1. Zn2AgBO4 in I-4: HSE calculated least direct gap 2.27 eV
2. AgNiLa(112) surface in Pnma, no spin: r²SCAN surface energy 1.04 J/m2
3. Cs16BrF15(100) surface in Fm-3m: r²SCAN (remark: perhaps lowered by a distortion) surface energy 0.21 J/m2
4. Zn7CaO8 in P3m1: the study of doping limits (r2SCAN, against HSE06's band edges) n-type doping limit below the conduction-band bottom -1.37 eV, p-type doping limit above the valence-band top 0.30 eV
5. InNaSe2 in I-42d: r2SCAN+rVV10 volume 29.4 Å³/atom; vs experimental value: InNaSe2 (R-3m): volume 23.79 Å³/atom (diffraction)
6. Zr5Si3B(0001) surface in P63/mcm: r²SCAN surface energy 1.95 J/m2
7. IrNbTa2(110) surface in Fm-3m: r²SCAN (remark: on (110), with the saddle 0.62 eV below the gas) barrier to splitting gaseous H2O in r2SCAN 0.00 eV
8. InRh5Hf2 in Pbam: r²SCAN calculated band gap 0.00 eV